Calculated properties

At the PBE0@PBE level, Ba2LaTaO6 [R-3] shows a theoretical smallest direct gap of 6.345 eV.
At the r²SCAN level, chalcopyrite AgAlSe2 (-4.5% biaxial strain in the (100) plane) shows a volume of 24 Å³/atom. In the lab, unstrained AgAlSe2 (I-42d) shows a volume of 23.83 Å³/atom (diffraction).
According to SevenNet-l3i5 (machine-learned potential), Ti3Mo3C4Si2 [P-3m1] has a volume of 12 Å³/atom.
At the GGA-PBE level, In2GeSnO7 [Cm] shows an energy of formation of -1.6 eV/atom.
According to PET-OMat-S (machine-learned potential), Fe3Pd2 [I4/mmm] has an energy of formation of 0.0 eV/atom.
According to PBEsol+D3(BJ), SnSiO4 [C2] has a mean electron mass of 1.09 m_e.
At the GGA-PBE level, Pd2Ni2GeSi [P-6m2] shows a density of states within about 0.2 eV of the Fermi level of 0.556 states/eV per atom.
According to HSEsol, ScN [Fm-3m] (on the lattice of InN) has a theoretical band gap of 1.0 eV. When unstrained ScN (Fm-3m) is measured, the band gap is 0.9 eV.